Computed values

[LDA] GeSiO4 (space group P-421m), (001) surface, 16.7 Å film (remark: doubtful: it includes the strain energy of another functional's geometry): surface formation energy = 3.0 J m-2
[PBEsol] YAgTe₂(100) surface (space group P-42₁m), 3.5 Å thick film: calculated bandgap energy = 0.9 eV
[LDA] CaFe2PAs (space group I4mm), (100) surface, 3.8 Å film (remark: doubtful): surface formation energy = 1.9 J m-2
[PBE] perovskite barium stannate, neutral Sn vacancy, supercell of 40 atoms (remark: doubtful: the moment doesn't fit the electron count, so bands are partly filled on this k-mesh): total magnetic moment per cell = 3.333 μ_B, maximum local spin moment = 0.270 μ_B
[PBE] scheelite-type CaMoO4 (space group I41/a), N substituting for O, 6.25% N: total magnetic moment per cell = 1 μ_B, maximum local spin moment = 0.473 μ_B
[PBEsol] Cd₂SnO₄ (cadmium stannate) (space group Pbam), (010)-oriented surface, 10.0 Å thick film: E_vac − E_CBM = 5.3 eV
[PBE+rVV10L] BaSrZrTiO₆ (space group Pmmm): electron effective mass m* = 0.58 m0
[RPBE] MgZnSSe(11-20) surface (space group P3m1), 6.1 Å thick film (remark: doubtful: it includes the strain energy of another functional's geometry): surface formation energy = 0.3 J m-2
[r2SCAN] CdI2-type FeBr2 (space group P-3m1): magnetization M = 1.3 μB per atom; vs measured: saturation moment per atom 1.416 μB (in a saturating field, 4.2 K, magnetization above the metamagnetic transition at 3.15 T)
[PBE+D3(BJ)] wurtzite copper(I) chloride(11-20) surface (space group P6₃mc), 7.7 Å thick film: E_vac − E_CBM = 3.0 eV
[PBE] PtSSe (space group C2/m), Sb substituting for S, 1 in 12 (remark: doubtful: it includes the strain energy of another functional's geometry): ΔE_sub = 0.3 eV
[PBE] InAlPSb(11-20) surface (space group P3m1), 8.5 Å thick film: E_vac − E_CBM = 3.9 eV
[LDA] In₄NP₂As(11-20) surface (space group R3m), 8.2 Å thick film (remark: doubtful: it includes the strain energy of another functional's geometry): surface formation energy = 0.6 J m-2
[r2SCAN] NaSnN(11-20) surface (space group P6₃mc), 5.0 Å thick film: valence band maximum below the vacuum level = 3.0 eV
[PBE] Sn (tin) (space group Fm-3m), (110)-oriented surface, 3.4 Å thick film (remark: doubtful): D(E) averaged from about 0.2 eV below to about 0.2 eV above E_F = 0.657 states/eV per atom
[PET-OMat-S (machine-learned potential)] Co₂NiSi₆ (space group P-3m1), neutral H interstitial, relative to the pure elements, supercell of 36 atoms: E_form = 1.0 eV
[r2SCAN] rock-salt ThN (space group Fm-3m), (001) surface, 12.8 Å film: calculated bandgap energy = 0.0 eV
[r2SCAN] demicheleite-(I) (bismuth sulfoiodide) (space group Pnma): ΔE_f = -0.6 eV atom⁻¹; vs measured: formation enthalpy -116.3 kJ/mol (powder, 298 K, decomposition pressure measurements)
[PBEsol] cubic double perovskite Sr₂ScTaO₆ (remark: doubtful): hole eff. mass (directional harmonic avg.) = 1.252 m0
[HSEsol] zircon-type scandium phosphate: calculated bandgap energy = 6.6 eV; vs measured: band gap 7.2 eV
[PBEsol] LuYOsAg(110) surface (space group F-43m), 4.8 Å thick film: surface formation energy = 1.3 J m-2
[MACE-MPA-0 (machine-learned potential)] Ta4Nb2C3 (space group Cm): bulk modulus = 276 GPa
[rev-vdW-DF2] 2H-molybdenum ditelluride, freestanding sheet, 3L: mean distance to the closest neighbouring atom = 2.730 Å, thickness between the outermost atoms = 17.70 Å, average spacing between adjacent layers = 7.036 Å
[r2SCAN] Ti5Al2C3 (space group R-3m), Hf substituting for Ti (site 1 of 3), 1 in 20 (remark: doubtful: it includes the strain energy of another functional's geometry): ΔE_sub = 0.3 eV
[BLYP] LaRh₃B₂ (space group P6/mmm), neutral La vacancy, relative to the pure elements, supercell of 36 atoms (remark: doubtful: it includes the strain energy of another functional's geometry): E_form = 1.0 eV
[MACE-MPA-0+D3(BJ) (machine-learned potential)] Cu₂ZnSnS₄ (CZTS) (space group I-42m), Sb substituting for Sn, 1 in every 4 substituted: ΔE_sub = 1.2 eV
[PBEsol] La (lanthanum), (10-10) surface slab, roughly 10 angstroms thick: unit-cell parameter a = 3.668 Å, lattice parameter b = 5.966 Å, mean distance to the closest neighbouring atom = 3.557 Å, thickness between the outermost atoms = 7.222 Å
[MACE-MPA-0+D3(BJ) (machine-learned potential)] SbSeI (antimony selenoiodide) (space group Pnma), P substituting for Se, 1 in every 8 substituted: ΔE_sub = 1.3 eV
[optB88-vdW] NiCuAl (space group P3m1), neutral Ni-on-Al antisite, relative to the pure elements, supercell of 27 atoms (remark: doubtful: it includes the strain energy of another functional's geometry): E_form = -0.6 eV
[LDA] TiVSi₄(001) surface (space group P2/c), 11.5 Å thick film: surface formation energy = 2.3 J m-2
[SevenNet-l3i5 (machine-learned potential)] CoCu (space group P-3m1) (remark: without LO-TO splitting): top zone-centre optical mode = 355 cm^-1
[LAK] Li2CuVS4 (space group P-42m): hole eff. mass (directional harmonic avg.) = 1.805 m0